Calculated properties

Crystal & Symmetry & System & Theory & Remark & Result & lab value \\
\hline
Al2PAs & R3m & - & LDA & - & lowest optical phonon at the zone centre (negative if imaginary) 86.31 cm⁻¹ & - \\
Al3GaTiZr3 & Pm & - & PBEsol & - & density of states at the Fermi level 0.758 states/eV per atom & - \\
wurtzite AlP & P63mc & +1% uniaxial strain along [1-100] & PBEsol & - & energy relative to the unstrained cell 0.778 meV/atom; uniaxial stress, positive in tension 1.198 GPa & - \\
CrCdBa3O6 & R-3c & - & r²SCAN & - & net magnetic moment 0.0 μB per atom & - \\
NbHf2TiO8 & P2 & -0.75% uniaxial strain along [010] & PBEsol & - & net magnetic moment 0.1 μB per atom & - \\
Cr3WN4 & P-6m2 & - & PBEsol & doubtful & density of states within about 0.2 eV of the Fermi level 0.685 states/eV per atom & - \\
wurtzite magnesium telluride & - & - & PET-MAD-S 1.6 (machine-learned potential) & - & volume 34 Å³ per atom & volume 32.42 Å³/atom (diffraction) \\
GeZrO4 & P-4m2 & - & PBEsol & - & volume 10 Å³ per atom & GeZrO4 (I41/a): volume 10.41 Å³/atom (diffraction) \\
SnSi7C8 & P3m1 & - & HSE06@PBE & - & theoretical band gap 1.8 eV & - \\
SnHfS4 & Imma & -2.25% biaxial strain in the (010) plane & AM05 & doubtful: the gap is so narrow that the bands may be crossed or inverted & theoretical band gap 0.0 eV & - \\
GaBa3PO7 & P63mc & - & MACE-MPA-0 (machine-learned potential) & - & formation energy -2.7 eV per atom & - \\
AgO4I & I-42m & +1% biaxial strain in the (001) plane & HSE06+D3(BJ) & - & theoretical smallest direct gap 2.315 eV & - \\